Simulation summary

| formula | symmetry | measured | functional | remark | result |
|---|---|---|---|---|---|
| LuPO4 | I41/a | - | r2SCAN | - | mean electron mass 1.80 electron masses |
| RhSnS | P2₁/c | - | r2SCAN | - | electron mass (at 3° from c) 1.7 m_e; electron mass (across that direction) 2.6 m_e |
| La3Mg2Zn9 | Immm | - | r2SCAN | - | width of hyperbolic range 0.00 eV; mean interband ε2 from 800 to 2500 nm 46 |
| MnIrPdAl | I4̄m2 | - | r2SCAN | - | nearest neighbours (Ir–Al) 2.64 Å; nearest neighbours (Mn–Ir) 2.64 Å; nearest neighbours (Mn–Pd) 2.64 Å |
| K₃U₂NpO₉ | P3̄m1 | - | r²SCAN+U | - | energy above hull 15 meV/atom; density 6.79 g/cm³ |
| BaAuSF | Cmme | - | r2SCAN | - | bulk modulus 53 GPa |
| MnPd₆Sb₂ | C2/m | - | r2SCAN | - | sizes of spin moments (with spin-orbit coupling, Mn) 4.16 μB |
| BaNi₃As₂ | C2/m | - | r2SCAN | - | resistivity times mean free path along worst axis 40.8 ×10⁻¹⁶ Ω m² |
| Fe₉Ir₃B₄ | Pm | - | r2SCAN | - | electrons per atom (filled shells, Fe 3d) 6.7; band centre from the Fermi level (filled shells, Fe 3d) -2.99 eV; electrons per atom (filled shells, Ir 5d) 7.9; band centre from the Fermi level (filled shells, Ir 5d) -3.86 eV; electrons per atom (filled shells, B 2p) 2.8; band centre from the Fermi level (filled shells, B 2p) -4.97 eV |
| ZrTi₄In₃ | P4/mmm | - | r2SCAN | - | mean Bader charge (Zr) 0.53 e; mean Bader charge (Ti) 0.67 e; mean Bader charge (In) -1.07 e |
| Li₄Y₃AsS₈ | R3̄m | - | r2SCAN | - | electrons per atom (filled shells, Y 4d) 1.8; electrons per atom (filled shells, As 4s) 2.0; band centre from the valence band top (filled shells, As 4s) -9.53 eV; electrons per atom (filled shells, As 4p) 2.4; electrons per atom (filled shells, S 3p) 4.9; band centre from the valence band top (filled shells, S 3p) -2.01 eV |
| BaY2ZnO5 | Pnma | - | r2SCAN | - | shear modulus 67.9 GPa; Young's modulus 175 GPa; Poisson ratio 0.29; density 6.14 g/cm³; hydrostatic bulk modulus 138 GPa; universal anisotropy index 0.67 |
| Ba4ZrTi3O12 | R-3m | - | r2SCAN | - | bulk over shear modulus 2.27; longitudinal sound speed 6.17 km/s; transverse sound speed 3.25 km/s; mean sound speed 3.63 km/s; Debye temperature 448 K; minimum lattice thermal conductivity 1.2 W/(m K) |
| Ti₂ZnSn | I4/mmm | - | r2SCAN | - | interband ε2 (3 eV) 12; interband ε2 (5 eV) 16 |
| Ca₃Au₂Zn₂P₄ | P3̄m1 | - | r2SCAN | - | absorption of a small sphere in water (400 to 700 nm) 7.3 μm²/μm³; absorption of a small sphere in water (700 to 1350 nm) 1.9 μm²/μm³ |
| Mn₂₂GeC₆ | P1̄ | - | r2SCAN | - | mean Bader charge (Mn) 0.43 e; mean Bader charge (Ge) -0.69 e; mean Bader charge (C) -1.48 e |
| GaTiF₅ | C2/c | - | HSE06 | - | calculated band gap 2.71 eV |
| La₅Sn₃Br | P6₃/mcm | - | r2SCAN | - | net spin moment (with spin-orbit coupling) 1.98 μB per formula unit |
| Ca₃CuIn₃Si₂ | P6̄2m | - | r2SCAN | - | mean Bader basin volume (Ca) 14.2 Å³; mean Bader basin volume (Cu) 20.6 Å³; mean Bader basin volume (In) 25.9 Å³; mean Bader basin volume (Si) 30.5 Å³ |
| MnPd6Zn3 | P21/m | - | r2SCAN | - | electrons per atom (filled shells, Mn 3d) 5.4; band centre from the Fermi level (filled shells, Mn 3d) -3.27 eV; electrons per atom (filled shells, Pd 4d) 9.5; band centre from the Fermi level (filled shells, Pd 4d) -2.91 eV; electrons per atom (filled shells, Zn 3d) 10; band centre from the Fermi level (filled shells, Zn 3d) -7.25 eV |
| Ag2CdP2S6 | C2/c | - | r²SCAN+rVV10 | - | hole mass (along b) 0.97 m_e; hole mass (at 2° from a) 1.6 m_e; hole mass (at 2° from the normal to the ab plane) 4.5 m_e |
| NaAgPb₂Br₆ | R3 | - | r²SCAN+rVV10 | - | hole mass (in the ab plane) 11 m_e; hole mass (along c) 7.0 m_e |
| CaTeSe₂ | P4/mmm | - | r²SCAN+rVV10 | - | interband ε2 (0.5 eV) 27; interband ε2 (0.75 eV) 6.2; interband ε2 (1 eV) 2.3; interband ε2 (1.25 eV) 1.2; interband ε2 (1.5 eV) 0.67; interband ε2 (2 eV) 0.25 |
| Mn₃Ru | Cmcm | - | r2SCAN | metallic, and in good metals electrons carry most of the heat | bulk over shear modulus 2.11; longitudinal sound speed 5.08 km/s; transverse sound speed 2.74 km/s; mean sound speed 3.06 km/s; Debye temperature 379 K; minimum lattice thermal conductivity 1.0 W/(m K) |
| Y₃Rh₂Al₉ | Immm | - | r2SCAN | - | field gradient Vzz (Rh) -4.55 ×10²¹ V/m²; field gradient's asymmetry (Rh) 0.67 |
| NaBa₃SbS₆ | R3̄c | - | r²SCAN+rVV10 | - | volume 26.7 Å³ per atom |
| SrIrZnSn₂ | P4/nmm | - | r2SCAN | - | mean interband ε2 from 800 to 2500 nm 26 |
| CaCuGe | P63/mmc | CaCuGe (Pna21): volume = 19.46 Å³/atom (diffraction) | r2SCAN | - | volume 20.6 Å³ per atom |
| LaPd₄CuSb₂ | R3̄m | - | r2SCAN | - | mean Bader charge (La) 1.61 e; mean Bader charge (Pd) -0.55 e; mean Bader charge (Cu) 0.27 e; mean Bader charge (Sb) 0.16 e |
| KNa₂YCl₆ | R3 | - | HSE06 | - | calculated least direct gap 6.84 eV; calculated band gap with spin-orbit coupling 6.81 eV |
| LuPt | Pnma | - | r2SCAN | - | wavelength (dip in reflectance) 540 nm; reflectance (dip in reflectance) 43 % |
| RbSc₃F₁₀ | Pmma | - | HSE06 | - | calculated band gap 8.23 eV |